compound; space group; system; functional; remark; result; measured
InAlO3; R32; -; WC; doubtful: it includes the strain energy of another functional's geometry; formation energy -2.27 eV per atom; -
copper (Cu); Fm-3m; -; revPBE; -; "density of states within about 0.2 eV of the Fermi level 0.311 states/eV per atom; mean Fermi velocity 10.80 10⁵ m/s"; -
SmFe₂Zn; Pnma; -; DFT (PBE); -; volume 17.7 Å³ per atom; -
Cd₂ZnCl₆; -; isolated sheet; HSE06@PBE; -; electron affinity 3.60 eV; -
Al₂PBi; R3m; -; DFT (PBE); -; volume 26.5 Å³ per atom; -
HgSiN₂; R-3m; at 2.5 gigapascals; PET-MAD-S 1.6 (machine-learned potential); -; volume 10.5 Å³ per atom; -
hcp Mg; P63/mmc; -; EAM (force field); -; volume 22.8 Å³ per atom; volume = 23.24 Å³/atom (diffraction)
carborundum (SiC); P-6m2; +3.6% (0001) biaxial strain; GFN1-xTB (tight binding); -; "energy relative to the unstrained cell 70.39 meV/atom; mean in-plane stress, positive in tension 18.38 GPa"; -
ordered HgS₀.₅Se₀.₅; P3m1; -; DFT (PBEsol); doubtful; volume 27.3 Å³ per atom; -
ordered In₀.₇₅Ga₀.₂₅Se; Pm; uniaxial [100] strain of -3.6%, laterally clamped; PBE+D3(BJ); -; "mean distance to the nearest neighbour 2.568 Å; shortest distance from Se to its first shell of neighbours 2.459 Å; longest distance from Se to its first shell of neighbours 2.648 Å"; -
ErV; P-6m2; -; DFT (PBEsol); -; volume 18.8 Å³ per atom; -
scandium orthoaluminate (ScAlO₃); R-3; 36% unlike-species pairs, R3 ordering; rigid-ion Morse (force field); -; volume 10.2 Å³ per atom; ScAlO3 (Pnma): volume = 9.30 Å³/atom (293 K, diffraction)
ZnSiN2; P3m1; +3.6% biaxial strain in the (0001) plane; DFT (PBEsol); -; "lattice constant a 3.153 Å; lattice constant c 5.127 Å; density 4.569 g/cm³; mean distance to the nearest neighbour 1.805 Å; shortest distance from N to its first shell of neighbours 1.666 Å; longest distance from N to its first shell of neighbours 2.096 Å"; -
AlBN2; Cm; -; rev-vdW-DF2; -; volume 10.1 Å³ per atom; -
ordered Zr₀.₂₅Ti₀.₇₅O₂; C222; -1.2% (100) biaxial strain; DFT (PBEsol); doubtful; hole mass (harmonic mean over directions) 2.189 m_e; -
Hf₄Sn₂SiGeO₁₆; Pmmm; -; DFT (PBE); -; longest distance from Si to its first shell of neighbours 1.937 Å; -
gamma-Si3N4; Fd-3m; -0.8% biaxial strain in the (110) plane; GFN1-xTB (tight binding); -; "hole mass (harmonic mean over directions) 0.900 m_e; energy relative to the unstrained cell 2.063 meV/atom; mean in-plane stress, positive in tension -4.639 GPa"; -
HgCd₇S₆Se₂; Cm; -; Stillinger-Weber (force field); -; volume 25.6 Å³ per atom; -
AgZnGaAs2; P2/m; -; DFT-LDA; -; volume 18.7 Å³ per atom; -
rhombohedral perovskite cesium trichlorogermanate; -; -1.5% (0001) biaxial strain; WC; -; "energy relative to the unstrained cell 1.895 meV/atom; mean in-plane stress, positive in tension -0.508 GPa"; -
RbNa₂Mn₂F₇; I4/mmm; -; r2SCAN meta-GGA; -; net magnetic moment 0.00 μB per atom; -
cubic barium metatitanate; -; -; DFT (PBEsol); without LO-TO splitting; highest zone-center phonon frequency 467 cm⁻¹; BaTiO3 (P4mm): highest zone-centre phonon = 515 cm⁻¹ (single crystal, Raman)
La₂RuAlO₆; P4/mmm; -; SevenNet-l3i5 (machine-learned potential); -; elastic constant C44 46.04 GPa; -
Ag2CuAl; P-6m2; at 4 GPa; DFT (PBE); -; volume 15.3 Å³ per atom; -